* Al4IrCeSi2 (space group P4/mmm, tetragonal): rVV10 spin polarisation near the Fermi level 54.67 %, largest spin moment on one atom 0.473 μB; vs expt.: ordered moment = 1.41 μB (tetragonal KCu4S3 type, for Ce, 3.2 K, neutron powder diffraction)
* C8H8I4 (space group P21/c, monoclinic), +3% strain applied along the [010] axis: DSH theoretical band gap 4.58 eV
* GaTaZrC (space group P-3m1, trigonal), 0% unlike-species pairs, P-3m1 ordering: TASK density of states within about 0.4 eV of the Fermi level 0.312 states/eV per atom
* SiMnSe4 (space group C2/m, monoclinic), -1% equibiaxial strain in (100): optB86b-vdW magnetic moment 0.47 μB per atom